DFT results

Q: What does TASK give for CaO6PbTe (space group P312, No. 149)?
A: The calculated minimum direct band gap is 3.106 eV.

Q: What does OFR2 give for BaO4W (space group Cmcm, No. 63)?
A: The calculated minimum direct band gap is 2.138 eV.

Q: What does HSE06 give for Mg3TeSe2 (space group Immm) (-1% biaxial strain in the (010) plane)?
A: The calculated minimum direct band gap is 1.600 eV, the orientationally averaged effective hole mass (harmonic average) is 0.438 m_0, the E_strained − E_unstrained is 1.896 meV/atom and the average in-plane normal stress (+ tensile, − compressive) is -1.360 GPa.

Task: estimate the HSE06 result for I-Cu2S4W (space group I-42m, No. 121).
Answer: calculated minimum direct band gap 2.436 eV

Task: estimate the HSE06 result for Ga4Al2N5P (space group Cm) (at 6 GPa).
Answer: calculated minimum direct band gap 1.171 eV and median optical transition energy 8.017 eV

Q: What does GW (G₀W₀@r²SCAN) give for NiAs-type BeSe (pressure: 4 GPa)?
A: The calculated minimum direct band gap is 3.519 eV.
In experiments on BeSe (zincblende, F-43m) at ambient pressure, the smallest direct gap is 5.5 eV (direct gap at zone centre).

Task: estimate the HSE06+D3(BJ) result for As7BiS12 (space group Pm, No. 6) (biaxially strained by +0.8% in the (010) plane).
Answer: calculated minimum direct band gap 1.692 eV

Q: What does HSE06 give for Nb2O5 (space group Pmma, No. 51) (biaxially strained by +2% in the (001) plane)?
A: The calculated minimum direct band gap is 3.245 eV.
When unstrained Nb2O5 (orthorhombic T-phase, Pbam) is measured, the band gap is 3.42 eV (powder, UV-vis spectroscopy).

Q: What does HSE06 give for Al2AsP (space group Pmn21, No. 31) (uniaxial strain ∥ [010]: +1.2%)?
A: The calculated minimum direct band gap is 2.370 eV and the orientationally averaged effective hole mass (harmonic average) is 0.382 m_0.

Q: What does LDA give for Cd3Te7Zn4 (space group Cm, No. 8)?
A: The calculated minimum direct band gap is 0.653 eV.

Task: estimate the HSE06 result for H4MgNa2 (space group I4/mmm, No. 139).
Answer: calculated minimum direct band gap 5.034 eV, polycrystalline shear modulus in the Voigt-Reuss-Hill approximation 24.50 GPa, Hill-averaged Young's modulus 58.53 GPa, stiffness matrix element C11 62.26 GPa, stiffness matrix element C12 12.94 GPa and stiffness matrix element C13 19.27 GPa

Q: What does MGGAC give for Al3N9OSi5 (space group Pbcm, No. 57)?
A: The calculated minimum direct band gap is 2.635 eV.